{"compound": "NbPt", "space_group": "Pm-3m", "method": "rSCAN", "remark": "doubtful: it includes the strain energy of another functional's geometry", "energy relative to the Pmma phase [meV per atom]": 377.1}
{"compound": "Ni₃In", "space_group": "P6₃/mmc", "system": "(0001) in-plane biaxial strain of +1.5%", "method": "DFT (PBEsol)", "ε_⊥ (normal to the (0001) plane) [%]": -1.135}
{"compound": "Mg₂Hg₂STe₃", "space_group": "P3m1", "method": "MACE-MPA-0+D3(BJ) (machine-learned potential)", "K_0 [GPa]": 41}
{"compound": "SrRh4P3", "space_group": "P4/mmm", "method": "BLYP", "density of states within about 0.2 eV of the Fermi energy [states/eV per atom]": 0.408}
{"compound": "Y₂RePt₃Si₄", "space_group": "P-4m2", "method": "MS0", "mean atomic volume [A^3/atom]": 16.9}
{"compound": "CdZn4S3Te2", "space_group": "Imm2", "method": "DFT (r2SCAN)", "electron band mass [mₑ]": 0.15}
{"compound": "CuGa₂PSe₂", "space_group": "I-4m2", "method": "DFT (r2SCAN)", "threshold energy for strong absorption (10 per micrometer) [eV]": 1.931, "R(589 nm) [%]": 30.00, "n at 589 nm": 3.307, "k at 589 nm": 0.590, "n at 193 nm": 2.136, "k at 193 nm": 2.346}
{"compound": "ZrTi5Ga2O2", "space_group": "Amm2", "method": "hybrid DFT (HSE06)", "ΔH_f [eV atom⁻¹]": -1.38}
{"compound": "Cu3Au-type TiPt₃", "system": "-2% [110] uniaxial strain", "method": "WC", "theoretical band gap E_g [eV]": 0.00}
{"compound": "B-type Y₂O₃", "system": "at 10 gigapascals", "method": "DFT (r2SCAN)", "remark": "doubtful", "m_h* (harmonic average over directions) [mₑ]": 1.497}
{"compound": "ZrTaNb", "space_group": "P3m1", "system": "-3.6% biaxial strain in the (0001) plane, other dimensions held", "method": "DFT (r2SCAN)", "R(589 nm) [%]": 66.74, "n at 589 nm": 1.837, "k at 589 nm": 3.748, "n at 193 nm": 1.277, "k at 193 nm": 3.096}
{"compound": "Fe₃Sn", "space_group": "P6₃/mmc", "system": "(10-10) in-plane biaxial strain of -0.5%", "method": "PET-OMat-S (machine-learned potential)", "mean atomic volume [A^3/atom]": 13.8, "measured": "unstrained Fe3Sn (P63/mmc): volume 13.98 Å³/atom (diffraction)"}
{"compound": "Na₂AgBiS₄", "space_group": "I-4", "method": "hybrid DFT (HSE06)", "mean atomic volume [A^3/atom]": 28.0}
{"compound": "Ga2YB2N5", "space_group": "R3m", "method": "DFT (PBEsol)", "R(589 nm) [%]": 25.07, "n at 589 nm": 3.002, "k at 589 nm": 0.085, "n at 193 nm": 2.396, "k at 193 nm": 1.058}
{"compound": "Cu2HgGeSe2Te2", "space_group": "C2", "method": "MACE-MPA-0 (machine-learned potential)", "K_0 [GPa]": 45}
{"compound": "D019 WIr₃", "space_group": "P6₃/mmc", "system": "+6.75% [11-20]/[1-100] shear strain", "method": "DFT (r2SCAN)", "theoretical band gap E_g [eV]": 0.00}